When BeZnSe2 (beryllium zinc selenide) (Pmc2_1) is calculated with PBEsol, the directionally averaged hole effective mass (harmonic mean) is 0.399 m0.
When CsMg4SbAs2 (P4/mmm) is calculated with MACE-MPA-0+D3(BJ) (machine-learned potential) (remark: without LO-TO splitting), the highest optical phonon frequency at Γ is 279 cm⁻¹.
When HgTe (P63/mmc) (at 0.5 GPa) is calculated with PBEsol, the atomic volume is 33.1 Å3/atom. Experiment gives HgTe (F-43m) at ambient pressure a volume of 33.50 Å³/atom (diffraction).
When intermetallic Mg5RhAg (P4/mmm) is calculated with HSE06, the theoretical energy gap is 0.00 eV.
When tetragonal calcium titanium oxide perovskite (uniaxial [110] strain of +1.5%) is calculated with CAM-B3LYP, the theoretical energy gap is 6.84 eV. In the lab, unstrained CaTiO3 (orthorhombic, Pnma) shows a band gap of 3.6 eV.
When PdSiS4 (P2/m) is calculated with rev-vdW-DF2, the ⟨d⟩ from the Si site to its 6 NNs is 2.323 angstrom.
When Al2SeSCl2 (Pm) (uniaxial [010] strain of -2.4%) is calculated with HSE06+D3, the atomic volume is 25.0 Å3/atom.
When ScAg3As2O8 (C2/m) (biaxially strained by +0.8% in the (100) plane) is calculated with PBEsol, the theoretical lowest direct bandgap is 0.940 eV.
When GaAlS2 (gallium aluminum sulfide) (I4/mcm) is calculated with MN12-SX, the theoretical energy gap is 1.22 eV.
We ran LDA on Y3CuO (P4/mbm) and found that its single-crystal elastic constant C33 is 175.5 GPa, its single-crystal elastic constant C44 is 45.59 GPa, its polycrystalline Poisson's ratio ν (Hill average) is 0.279, its polycrystalline P-wave velocity is 5.195 km s⁻¹, its shear sound speed (polycrystalline) is 2.878 km s⁻¹ and its θD^el is 357.4 K.
We ran LDA on AuNiP (gold nickel phosphide) (P4/nmm) and found that its lowest ω_opt(Γ) (< 0 if imaginary) is 54.64 cm⁻¹.
We ran vdW-DF2 on Cs2PdF3Br (Amm2) (remark: doubtful: it relaxed to a cell whose proportions differ from the given one's by over 8%) and found that its theoretical energy gap is 1.23 eV.
We ran HSE06 on CuScS2 (copper scandium sulfide) (I-42d) and found that its theoretical lowest direct bandgap is 2.469 eV. In experiments on CuScS2 (P3m1), the smallest direct gap is 2.3 eV (optical absorption).
We ran rVV10 on Ag2IrI6 (silver iridium iodide) (R-3) (remark: without LO-TO splitting) and found that its highest optical phonon frequency at Γ is 161 cm⁻¹.
We ran MACE-MPA-0 (machine-learned potential) on IrPtGe2Si2 (R-3m) and found that its incompressibility is 153 GPa.
When TiNbMo2N4 (titanium niobium molybdenum nitride) (P-3m1) is calculated with MACE-MPA-0 (machine-learned potential), the atomic volume is 10.2 Å3/atom.
We ran PBEsol on Heusler ZrCo2Sn and found that its electronic density of states near the Fermi level (within about 0.2 eV) is 0.332 states/eV per atom, its mean Fermi velocity ⟨vF⟩ is 3.425 10⁵ m/s and its largest atomic spin magnetic moment is 1.084 Bohr magnetons.
We ran LDA on HgHfN2 (mercury hafnium nitride) (P3m1) and found that its conduction-band effective mass is 0.13 m0.
When Mg2LaTaO6 (magnesium lanthanum tantalum oxide) (R-3) (P = 7.5 GPa) is calculated with DD-RSH-CAM, the theoretical energy gap is 7.17 eV.
We ran r2SCAN on Ca6W2N6O (R-3) (P = 6 GPa) and found that its directionally averaged hole effective mass (harmonic mean) is 0.917 m0 and its median energy of optical excitations is 5.591 eV.
We ran r2SCAN on intermetallic Mn2CoNi9 (P4/mmm) and found that its atomic volume is 11.0 Å3/atom.
We ran TPSS on Sc3Co2Al4 (P-6) (spins ferromagnetic) and found that its net magnetic moment μ is 0.08 μB/atom.
We ran evGW0@r2SCAN on CuAu-ordered copper indium disulfide and found that its theoretical energy gap is 0.55 eV. In experiments on CuInS2 (chalcopyrite, I-42d), the band gap is 1.53 eV (300 K).
When FeSbP (Pmn2_1) (in the unit cell of RuSbP) is calculated with r2SCAN, the theoretical energy gap is 0.00 eV.